Crystal, Symmetry, System, measured, Functional, Remark, Calculated VBM–CBM gap [eV]
Ga₂AlPAs₂, "P3m1, #156", "(11-20) facet, slab thickness = 8.0 Å", -, HSE06@PBE, -, 1.83
TiSiO₄, "Cmmm, #65", "(100) facet, slab thickness = 12.6 Å", -, PBE, -, 1.37
InGaSeTe, "P3m1, #156", "two-dimensional crystal, 3-layer-thick film", -, HSE06@PBE, -, 0.93
cristobalite-type BAsO4, I-4, -, -, PBE+D3, -, 4.56
Zn2PI, R3m, "sheet, 3 layers", -, HSE06+D3(BJ), -, 1.84
MnTe, "P6₃/mmc, #194", "(11-20) facet, slab thickness = 6.2 Å", "MnTe (P63/mmc): band gap = 1.3 eV (roughly, an indirect gap, at liquid-helium temperature, on a bulk sample)", HSEsol, not the ground state, 0.00
In₂Si₂O₇, "C2/m, #12", "(110) facet, slab thickness = 5.2 Å", -, PBE, -, 1.91
Au₂Ge₂Te₅, "P-3m1, #164", "(11-20) facet, slab thickness = 4.2 Å", -, PBE, -, 0.00
MgZnO₂, "P4/mmm, #123", -, "Mg0.5Zn0.5O (alloy): band gap = 4.5 eV (film, metastable solid solution)", GW (G0W0@PBE), -, 3.51
CoPdGe, P4/nmm, "(100) surface, 7.1 Å film", -, r2SCAN, -, 0.00
Ti₂SiGe, "Pmn2₁, #31", -, -, LDA (VWN), -, 0.00
Cd₂ZnSeTe₂, "Imm2, #44", -, -, LDA, -, 0.51